First-principles data

1. MoTa3Co7Cu intermetallic (No. 156): GGA-PBEsol magnetic moment 0.25 μB/atom
2. Ti5Fe4Rh (P4/mmm): r²SCAN+rVV10 (remark: doubtful) magnetic moment 0.11 μB/atom
3. lanthanum cobalt tin nitride (LaCoSnN) (No. 129): N12 magnetic moment 0.00 μB/atom
4. Ca6O7SV (No. 216): LAK magnetic moment 0.07 μB/atom
5. CoCs5O2S (No. 123): PBEsol+SOC magnetic moment 0.22 μB/atom
6. Pd6Co intermetallic (No. 12): HSE magnetic moment 0.63 μB/atom
7. copper tin oxide (CuSnO2) (No. 12): rMS-RPBEl magnetic moment 0.00 μB/atom
8. chromium gold selenide (Cr2AuSe4) (No. 227), collinear uudd ordering: r²SCAN+SOC magnetic moment 0.00 μB/atom
9. MnFe5Ni2 intermetallic (No. 131): WC magnetic moment 2.21 μB/atom
10. Fe2Co4AlZn intermetallic (No. 129): GGA-PBEsol magnetic moment 1.17 μB/atom
11. perovskite O3SrV, shear strain of +6.75% between the [110] and [001] directions: revTPSS (remark: doubtful: the k-mesh, or the interpolation on it, may be too coarse) magnetic moment 0.07 μB/atom
12. bcc Fe (Im-3m), +2% biaxial strain in the (110) plane: LDA (VWN) magnetic moment 2.10 μB/atom [measured: unstrained Fe (Im-3m): saturation moment per atom = 2.22 μB (from saturation magnetisation)]
13. DyAuPd4 (F-43m): r²SCAN magnetic moment 0.83 μB/atom
14. CoPt3 (C2/m), spins up-up-down-down: GGA-PBEsol magnetic moment 0.00 μB/atom [measured: Co0.25Pt0.75 (Pm-3m): saturation moment per atom = 0.61 μB]
15. NbCo4Ag5 intermetallic (No. 123): DFT-LDA magnetic moment 0.66 μB/atom
16. Ti3Co5Al4 intermetallic (No. 25), +1.5% biaxial strain parallel to (010): GGA-PBEsol magnetic moment 0.07 μB/atom
17. FeCo9Pd2 intermetallic (No. 156): r²SCAN magnetic moment 1.65 μB/atom
18. MoCrIr6 intermetallic (No. 123), uniaxial strain ∥ [100]: -4.5%: DFT-LDA magnetic moment 0.22 μB/atom
19. iron cobalt nitride (FeCo3N) (No. 221), uniaxial strain ∥ [110]: +2.4%: GGA-PBEsol magnetic moment 1.47 μB/atom
20. PuGa3 (Pm-3m): HSE03 magnetic moment 0.00 μB/atom
21. S7TeVW3 (No. 156), magnetic ordering: ferromagnetic: TM magnetic moment 0.07 μB/atom
22. TiFe2CoNi (P4mm), on the lattice of MnFe2CoNi: HISS magnetic moment 1.80 μB/atom
23. cadmium chromium vanadium oxide (CdCr2VO6) (No. 146), uniaxial strain ∥ [11-20]: +3%: GGA-PBEsol magnetic moment 0.70 μB/atom
24. cobalt tin arsenide (Co5SnAs2) (No. 71): PBEsol+SOC magnetic moment 0.19 μB/atom
25. SrBiFeTiO6 (R3): MS2 (remark: not the ground state) magnetic moment 0.10 μB/atom
26. Fe3Ni5 (R-3m), at 2.5 GPa: r²SCAN magnetic moment 1.50 μB/atom
27. cesium rubidium copper fluoride (Cs2RbCuF6) (No. 225): MGGAC magnetic moment 0.20 μB/atom
28. manganese tetraboride (MnB4) (No. 58), uniaxial strain ∥ [001]: +0.75%: v2-sregTM magnetic moment 0.12 μB/atom
29. FeNi6Zn intermetallic (No. 123): r²SCAN magnetic moment 0.80 μB/atom
30. Mn4NiAl5 intermetallic (No. 123), +2% biaxial strain parallel to (100): r²SCAN magnetic moment 1.11 μB/atom [measured: unstrained Ni0.2Mn0.8Al (alloy, Pm-3m): saturation moment per atom = 0.62 μB (4 K, vibrating sample magnetometry)]
31. cobalt nickel silicide (Co2NiSi2) (No. 156): OFR2 magnetic moment 0.28 μB/atom
32. manganese tungsten oxide (Mn3WO6) (No. 148), -1.5% strain along [11-20], no Poisson relaxation: r²SCAN (remark: not the ground state) magnetic moment 1.50 μB/atom